Calculations on LuNbO4 (C2/m) with r2SCAN meta-GGA yield a calculated band-gap energy of 3.76 eV.

Calculations on ordered InP0.8Sb0.2 (I-4m2) (-2% (001) biaxial strain) with DFT (PBEsol) yield a mean atomic volume of 26.6 A^3/atom.

With DFT-LDA, we obtain for MgCuZn3O5 (Imm2) a N(E) within ~0.2 eV of E_F of 0.311 states/eV per atom, a spin polarization around the Fermi energy of -57.97 % and a highest spin moment of any atom of 0.540 μ_B.

Calculations on TiCo3B (Pm-3m) (same cell size and shape as ZrCo3B) with BEEF-vdW yield a softest optical mode frequency at q = 0 (negative if unstable) of 112.5 cm-1.

Calculations on CaLa2Al2 (Cmmm) with HISS yield a calculated band-gap energy of 0.00 eV.

Calculations on BaNi2Cu3 (P6/mmm) with r2SCAN meta-GGA yield a mean atomic volume of 15.6 A^3/atom.

Experimentally, LuCu4In (F-43m) has a Debye temperature of 305 K (calorimetric, relaxation calorimetry). With PET-OMat-S (machine-learned potential), we obtain for LuCu4In (F-43m) a longitudinal sound speed in the polycrystalline material of 4.177 km/s, a transverse elastic wave velocity in the polycrystal of 2.352 km/s and a Debye temperature from elastic constants of 313.4 K.

Calculations on MnFe2S4 (C2/m) with HSE06 hybrid DFT (remark: doubtful: it includes the strain energy of another functional's geometry) yield a formation energy per atom of -0.16 eV atom⁻¹.

Calculations on Sn3TeS2Se3 (P3m1) with rVV10 yield a softest optical mode frequency at q = 0 (negative if unstable) of 18.03 cm-1.

With r2SCAN meta-GGA, we obtain for inverse perovskite La3InO an electron-phonon coupling strength λ of 0.317 and a mean free path l_e of conduction electrons at 300 K of 7.939 nm.

Calculations on Ga5AlP6 (P31m) with AM05 yield a calculated band-gap energy of 1.48 eV.

With PBEsol+D3(BJ), we obtain for Ca3MgCu2 (P4/mmm) (-0.5% (100) biaxial strain) a N(E) within ~0.2 eV of E_F of 0.827 states/eV per atom.

Calculations on Nb2Ru5Ir (Amm2) with DFT (PBEsol) yield a bulk modulus B_0 of 302 GPa.

In the lab, unstrained AgAlSe2 (I-42d) shows a band gap of 2.55 eV. With HSE06 hybrid DFT, we obtain for AgAlSe2 (P3m1) (+1.5% uniaxial strain along [1-100]) a calculated band-gap energy of 1.87 eV.

Calculations on ordered In0.75Ga0.25P (P3m1) with r2SCAN meta-GGA yield a softest optical mode frequency at q = 0 (negative if unstable) of 47.17 cm-1.

Calculations on CaMgY4O8 (Amm2) with r2SCAN meta-GGA yield a maximum zone-centre vibrational frequency of the computational cell of 605.3 cm-1.

With rVV10, we obtain for Bi3InS6 (R3m) (+3% biaxial strain in the (0001) plane) an E_strain of 13.54 meV per atom and an average in-plane normal stress (+ tensile, − compressive) of 2.716 GPa.

With DFT (PBEsol), we obtain for ordered Sc0.75Ga0.25N (Pmmm) (+2.4% (010) biaxial strain) an E_strain of 14.89 meV per atom and an average in-plane normal stress (+ tensile, − compressive) of 8.963 GPa.

Calculations on HfZr3Ta2Nb2Ge4 (C2) with HSE06 hybrid DFT yield a formation energy per atom of -0.78 eV atom⁻¹.

With MACE-MPA-0 (machine-learned potential), we obtain for CaNiGeH (P4/nmm) a formation energy per atom of -0.56 eV atom⁻¹.

With r2SCAN meta-GGA, we obtain for Cs2MgZnAg2Se4 (C222) a harmonic average of the effective mass of holes over crystal directions of 0.736 mₑ, a maximum zone-centre vibrational frequency of the computational cell of 305.4 cm-1 and a formation energy referenced to the Cmme phases of CsMgAgSe2 and CsZnAgSe2 of -1.947 meV per atom.

With OFR2, we obtain for V3Ta5 (P4/mmm) a N(E) within ~0.2 eV of E_F of 1.601 states/eV per atom.

With HSE06 hybrid DFT, we obtain for TiTaGaC (P-3m1) (+3% (0001) biaxial strain) a mean atomic volume of 14.4 A^3/atom.

Calculations on Re9CN2 (P-62m) with PET-OMAD-S (machine-learned potential) yield a mean atomic volume of 12.1 A^3/atom.

Calculations on Mg4Au4Al3Ga (P-43m) with DFT (PBEsol) (remark: without LO-TO splitting) yield a highest-frequency Γ mode without LO–TO splitting of 285 cm-1.

With MACE-MPA-0 (machine-learned potential), we obtain for B2S3 (Cmc21) a bulk modulus B_0 of 73 GPa.

With r2SCAN meta-GGA, we obtain for Ag2Al2STeSe2 (C2) (+1% biaxial strain in the (001) plane, other dimensions held) (remark: without LO-TO splitting) a highest-frequency Γ mode without LO–TO splitting of 399 cm-1.

With DFT (PBEsol), we obtain for BeHgCdSe3 (Imm2) an average electron effective mass of 0.06 mₑ.

Calculations on Ta3P5 (Cmcm) (+3% (010) biaxial strain, out-of-plane dimension fixed) with r²SCAN+SOC yield a N(E) within ~0.4 eV of E_F of 0.459 states/eV per atom.

With PET-MAD-S 1.6 (machine-learned potential), we obtain for La2PdSi3 (Pmm2) (+3% biaxial strain in the (001) plane) (remark: without LO-TO splitting) a highest-frequency Γ mode without LO–TO splitting of 382 cm-1.

With DFT (PBEsol), we obtain for TaMoCuPt (Pmmm) a mean atomic volume of 14.7 A^3/atom.

Measurements on BeO (P63mc) find a volume of 6.90 Å³/atom (diffraction). Calculations on BeO (I4/m) with PET-MAD-S 1.6 (machine-learned potential) yield a mean atomic volume of 7.9 A^3/atom.